First-principles data

Formula, Space group, Case, Functional, Calculated E_gap [eV], observed
Cu₄Ni₅, #139, "(001) facet, 3.5 Å film", HSE12s, 0.00, -
Al₄InY₅, #123, "(110) facet, 10.1 Å film", SOGGA, 0.00, -
IrSb2, P21/c, -, HSE06, 0.76, "band gap = 0.98 eV (polycrystal, from high-temperature transport measurements)"
AsIrTe, #14, "(001) facet, 12.4 Å film", HSE06, 0.66, -
Pb₄S₃Se₂Sn₄Te₃, #6, -, HSE06, 0.28, -
CrSeBr, Pmmn, "sheet, 1 layer", HSE06, 1.16, -
KCuFCl2, I4/mcm, -, PBEsol, 0.00, -
GaIn₈Pt₃, #221, "(111) facet, 11.1 Å film", HSE06, 0.00, -
Al₃Y₃Zn₂, #63, -, HSE06, 0.00, -
CaMgP₂Sr, #36, -, rev-vdW-DF2, 1.32, -
BrClCs₂I₂Sn, #12, -, HSE06, 1.88, -
CoNbTe₂, #64, -, HSE06+D3(BJ), 0.00, -
AlNb₆Sn, #200, -, AM05, 0.00, -
Bi₂NiO₆, #136, -, HSE06, 0.00, -
CdMgSSe, #6, "(010) facet, 18.7 Å film", HSE12, 3.13, -
Fe₂Mn, #69, "(001) facet, 6.0 Å film", r2SCAN, 0.00, -
TiPtAl2, P4/mmm, -, r2SCAN, 0.00, -
As₂Be₂LiNa, #164, -, sX-LDA, 1.75, -
AgSn, #87, "(110) facet, 15.0 Å film", r2SCAN, 0.00, -
AsBa₂, #139, "(100) facet, 9.8 Å film", HSEsol, 0.00, -
GaHfMgRh, #216, -, PBEsol, 0.00, -
CrB-type nickel monoboride, -, "(001) facet, 8.9 Å film", r2SCAN, 0.00, "bulk NiB (Cmcm): band gap = 0 eV (metallic, no gap)"
tin monoxide, #19, -, r²SCAN+D3(BJ)-ATM, 0.79, SnO (P4/nmm): band gap = 0.7 eV
AgBO₄Zn₂, #23, -, HSE06, 2.14, -
CdSe₃Te₂Zn₄, #5, -, HSE06, 1.69, -
SrCeN2, R-3m, "(11-20) surface, 10.8 Å film", r²SCAN+D3(BJ), 1.13, -
PtTe₅, #65, "(100) facet, 6.2 Å film", MS-B86bl, 0.00, -
Ca₂O₅STi₂, #42, -, HSE06, 3.71, -
Hf2AgZn2, P4/mbm, -, r²SCAN+rVV10, 0.00, -
CS₂V₂, #164, "two-dimensional crystal, 1 layer", rVV10, 0.00, -
PdRh₂, #164, "(0001) facet, 13.2 Å film", PBEsol, 0.00, -
Ba₂CuPtZn₆, #166, "(112̄0) facet, 9.9 Å film", HSE12s, 0.00, -